DFT results

Q: What does HSE06 give for the (112̄0) trigonal Br6 Pb1 Rb1 Tl1 surface [P312, No. 149] (7.5 Å thick film)?
A: The calculated smallest direct gap is 2.962 eV.

Q: What does HSE12s give for the (110) monoclinic C1 Cl1 O2 Pb1 surface [C2/m, No. 12] (8.3 Å thick film)?
A: The calculated smallest direct gap is 4.818 eV.

Q: What does TM give for a 2D sheet of monoclinic Hf2 S8 Sn1 Zr1 [Pm, No. 6] (2L)?
A: The calculated smallest direct gap is 1.501 eV.

As measured, Cd0.5Zn0.5S0.5Se0.5 (wurtzite, P63mc) has a band gap of 2.45 eV (film, 300 K, optical transmission).
Q: What does PBEsol give for monoclinic Cd1 S1 Se1 Zn1 [Pm, No. 6]?
A: The calculated smallest direct gap is 0.885 eV.

Q: What does r2SCAN give for a (001) film of Na2TiO3 (about 8 Å thick, with Ag for the outermost Na)?
A: The calculated smallest direct gap is 2.803 eV.

Q: What does HSE06+D3(BJ) give for a 2D sheet of monoclinic S8 Se2 Sn5 [C2/m, No. 12] (2L)?
A: The calculated smallest direct gap is 1.773 eV and the hole mass (harmonic mean over directions) is 0.427 m_e.

Task: estimate the HSE06+D3(BJ) result for a 2D sheet of rhombohedral S6 Sn1 Ti1 Zr1 [R3, No. 146] (1 layer thick).
Answer: calculated smallest direct gap 1.891 eV

Q: What does PBEsol give for the (112̄0) rhombohedral Cd1 Hg2 S5 Zn2 surface [R3m, No. 160] (8.0 Å thick film)?
A: The calculated smallest direct gap is 1.399 eV.

Q: What does PBEsol give for the (112̄0) rhombohedral Cd1 K2 P2 Rb2 surface [R3̄m, No. 166] (11.6 Å thick film)?
A: The calculated smallest direct gap is 0.553 eV.

Task: estimate the vdW-DF3-opt1 result for the (100) tetragonal Be1 Na1 P1 surface [P4/nmm, No. 129] (11.2 Å thick film).
Answer: calculated smallest direct gap 1.270 eV

When bulk PbSeO4 (P21/c) is measured, the band gap is 4.3 eV (powder, diffuse reflectance).
Task: estimate the mBEEF result for the (001) monazite-type lead selenate surface (10.5 Å thick film).
Answer: calculated smallest direct gap 4.080 eV

Q: What does HSE06 give for tetragonal As1 Cu1 In2 Se2 [I4̄m2, No. 119]?
A: The calculated smallest direct gap is 0.480 eV.